Sc4InN5 [C2/m], +2% uniaxial strain along [100] / PBEsol / cell parameter a: 10.74 Å / lattice parameter b: 3.184 Å / cell parameter along the c axis: 7.805 Å / ρ_calc: 5.240 g/cc / average nearest-neighbor distance: 2.213 Å / shortest Sc–X distance (X in the first shell): 2.192 Å
Ba5Mn2BiO10 [I4/mmm] / r2SCAN / magnetization M: 0.39 Bohr magnetons per atom
CdZnSSe [#156], applied [0001]–[11-20] shear of +3.38% / HSE06@PBE / calculated lowest direct band-gap energy E_dir: 1.409 eV; vs measured: Cd0.5Zn0.5S0.5Se0.5 (wurtzite, P63mc): band gap = 2.45 eV (film, 300 K, optical transmission)
SrLa2FeO6 [#148] / PBEsol / maximum spin magnetic moment on a single atom: 1.744 Bohr magnetons
NaNbO3 [R3m], +1.5% biaxial strain in the (0001) plane, other dimensions held / r2SCAN / calculated lowest direct band-gap energy E_dir: 3.984 eV; vs measured: unstrained NaNbO3 (Pbcm): smallest direct gap = 4.45 eV (295 K, spectroscopic ellipsometry)
WMoSSe3 [#156] / SevenNet-0 (machine-learned potential) (remark: doubtful: it includes the strain energy of another functional's geometry) / formation enthalpy: -0.71 eV atom⁻¹
Li2SrTaNbO7 [#65] / PBEsol / cell volume per atom: 11.7 Å3/atom
ordered W0.5Mo0.5Se2, 2D form / PBEsol / ionization potential (IP): 5.28 eV
Sb2GaP2As [#8] / PBE+D3(BJ) / cell parameter a: 17.48 Å / lattice parameter b: 3.801 Å / cell parameter along the c axis: 9.651 Å / ρ_calc: 4.666 g/cc / average nearest-neighbor distance: 2.482 Å / interaxial angle β in the conventional cell: 92.37 deg
Ge2BiSb3Te8, 2D form, in-plane εxx = εyy = +2.25% / PBE0@PBE / calculated energy gap: 1.05 eV
cubic zirconium nitride, +2.25% uniaxial deformation along [001], cell otherwise fixed / PBEsol / calculated energy gap: 0.00 eV; vs measured: unstrained ZrN (NaCl type, Fm-3m): band gap = 0 eV (a metal, no gap)
La2ZrN2S2 [P-6m2] / PBE / CBM effective mass: 0.30 m_0
CuNi2AuSn2 [P-3m1] / PET-OMat-S (machine-learned potential) / lowest ω_opt(Γ) (< 0 if imaginary): 55.30 cm^-1
chromium diboride [#194] / PBEsol / cell volume per atom: 7.7 Å3/atom; vs measured: CrB2 (P6/mmm): volume = 7.82 Å³/atom (diffraction)
WSSe [#156], -0.75% strain applied along the [11-20] axis / PBE / calculated lowest direct band-gap energy E_dir: 1.127 eV; vs measured: WSSe (alloy, P63/mmc): optical gap = 1.77 eV (1 layer, micro-photoluminescence peak)
Hf4Al2CN [#164] / PBEsol / near-Fermi-level density of states (DOS, window half-width ≈ 0.2 eV): 0.358 states/eV per atom
monoclinic aluminum niobate / PBEsol / cell volume per atom: 11.7 Å3/atom
NaCdHBr2 [#47], pressurized to 5 GPa / PBEsol / calculated lowest direct band-gap energy E_dir: 2.357 eV
Mn2Sb2Te5 [P-3m1], +1.5% uniaxial strain along [11-20] / LDA / magnetization M: 1.09 Bohr magnetons per atom
beta-silicon nitride, -2% strain applied along the [1-100] axis / CHGNet 0.3.0 (machine-learned potential) / cell volume per atom: 10.6 Å3/atom; vs measured: unstrained Si3N4 (P63/m): volume = 10.39 Å³/atom (200 K, diffraction)
epsilon-FeSi [P213], -3% uniaxial strain along [001] / PBE / E_strain: 10.75 meV/atom / uniaxial stress (tension positive): -10.65 GPa
ordered W0.5Mo0.5Te2 [#12], +1.5% strain applied along the [010] axis / AM05 / calculated energy gap: 0.71 eV
Pb2ZrNbO6 [#99] / r2SCAN / formation enthalpy: -2.46 eV atom⁻¹
Ni3Au3Sn2 [#166], (10-10) biaxial strain, ε = +3% / PBEsol / near-Fermi-level density of states (DOS, window half-width ≈ 0.2 eV): 0.451 states/eV per atom / E_strain: 4.999 meV/atom / average in-plane normal stress (+ tensile, − compressive): 2.459 GPa